Calculated properties

We ran HSE on Y3InS6 (No. 36) and found that its calculated lowest direct band-gap energy E_dir is 3.254 eV.
We ran GAM on C6H6INO (No. 4) (at 0.5 GPa) and found that its calculated lowest direct band-gap energy E_dir is 3.332 eV.
When Pb2CdSn3S6 (No. 12) is calculated with HSE, the calculated lowest direct band-gap energy E_dir is 0.746 eV.
We ran mBEEF on BaCaMg4Bi4 (No. 67) and found that its calculated lowest direct band-gap energy E_dir is 0.257 eV.
We ran HSE on SrSi2-type barium disilicide (+1.2% biaxial strain in the (001) plane) and found that its calculated lowest direct band-gap energy E_dir is 0.377 eV, its elastic strain energy is 2.235 meV atom⁻¹ and its average in-plane stress (σxx + σyy)/2 (tensile > 0) is 1.214 GPa. Experiment gives BaSi2 (Pnma) a smallest direct gap of 1.39 eV (film, 500 nm, 295 K, direct absorption edge from photocurrent spectrum).
We ran HSEsol on Pb2Mg5S4Se3 (No. 160) and found that its calculated lowest direct band-gap energy E_dir is 1.662 eV.
When C6H6BFO2 (No. 14) (-1% biaxial strain in the (010) plane) is calculated with MS1, the calculated lowest direct band-gap energy E_dir is 4.228 eV.
We ran GGA-PBEsol on Ag6AsPO8 (R3) (-4.5% biaxial strain in the (10-10) plane, other dimensions held) and found that its calculated lowest direct band-gap energy E_dir is 0.509 eV.
We ran DSH on Sn3SbO4F3 (No. 146) (on the lattice of Sn3AsO4F3) and found that its calculated lowest direct band-gap energy E_dir is 4.963 eV.
When C2H18CdN2O12S2 (No. 2) (+1.6% biaxial strain in the (001) plane, other dimensions held) is calculated with r²SCAN, the calculated lowest direct band-gap energy E_dir is 5.379 eV.
When NaTaO3 (Pnma) (at 3 GPa) is calculated with GGA-PBEsol, the calculated lowest direct band-gap energy E_dir is 2.428 eV. In experiments on NaTaO3 (perovskite, Pnma) at ambient pressure, the band gap is 4.0 eV (powder, solid-state synthesis at 850 °C).
When CdAlBSnO6 (No. 146) is calculated with r²SCANh, the calculated lowest direct band-gap energy E_dir is 3.624 eV.
When AlGeTaO6 (No. 102) (+3% uniaxial strain along [001]) is calculated with LDA, the calculated lowest direct band-gap energy E_dir is 1.713 eV.
We ran DD-RSH-CAM on CsTaBr6 (C2/m) (on the lattice of CsTaCl6) and found that its calculated lowest direct band-gap energy E_dir is 3.833 eV.
When PICl6 (P-421m) (at 2 GPa) is calculated with PBEsol+D3(BJ), the calculated lowest direct band-gap energy E_dir is 2.330 eV.
We ran r²SCAN50 on Ba2PbS3 (No. 164) and found that its calculated lowest direct band-gap energy E_dir is 5.002 eV.
When Zr3PtS6Se2 (P3m1) (-3% biaxial strain in the (0001) plane) is calculated with B3PW91, the calculated lowest direct band-gap energy E_dir is 2.325 eV.
When Ta3NbO10 (No. 1) is calculated with HSE, the calculated lowest direct band-gap energy E_dir is 4.622 eV.
When C20H17ClN2O4 (No. 1) is calculated with DD-PBE0, the calculated lowest direct band-gap energy E_dir is 5.444 eV.
When Cl (Cmce) (at 1.5 GPa) is calculated with RS-DDH, the calculated lowest direct band-gap energy E_dir is 5.258 eV.
When hexagonal cadmium sulfide (started as wurtzite) is calculated with HSE, the calculated lowest direct band-gap energy E_dir is 2.285 eV. When CdS (P63mc) is measured, the band gap is 2.4 eV (greenockite).
We ran DD-r²SCANH on C8H5ClN4 (No. 2) (-0.5% biaxial strain in the (001) plane) and found that its calculated lowest direct band-gap energy E_dir is 5.348 eV.
We ran M06-SX on Se2S (C2) and found that its calculated lowest direct band-gap energy E_dir is 2.699 eV and its reciprocal of the direction-averaged inverse hole effective mass is 0.498 m0.
We ran GGA-PBEsol on BaLa2O4 (No. 63) (-0.75% uniaxial strain along [100]) and found that its calculated lowest direct band-gap energy E_dir is 2.599 eV.